Ni(C2H3N)2Br2·4H2O (P21/c): theory against experiment

Volume. Measurements give 11.73 Å³/atom (153 K, diffraction). Calculations give 11.16 Å³/atom with r2SCAN+rVV10.